Calculated properties

C14H8CuP6O2 (space group P-1), at 3 GPa; rVV10; volume 11.3 Å³ per atom
CO2 (space group P42/mnm), at 1 GPa; PET-MAD-S 1.6+D3(BJ) (machine-learned potential); volume 13.0 Å³ per atom [expt.: CO2 (Pa-3) at ambient pressure: volume = 14.82 Å³/atom (150 K, diffraction)]
NaCrHfO4 (space group Pmc2_1); PBE+U; volume 11.6 Å³ per atom
Ga5AlN2As4 (space group Cm), +1.5% strain applied along the [001] axis; PET-OMAD-S (machine-learned potential); volume 18.4 Å³ per atom
Ca2TiO4 (space group P4_122); PET-OMAD-S (machine-learned potential); volume 13.3 Å³ per atom
MgSnN2O8 (space group C2/m); HSE06 hybrid DFT; volume 10.1 Å³ per atom
La2CrAlO6 (space group P4/mmm); DFT (PBEsol) (remark: not the ground state); volume 11.0 Å³ per atom
Zn5Ir6Al (space group Immm), +1% strain applied along the [100] axis; HSE06 hybrid DFT; volume 13.6 Å³ per atom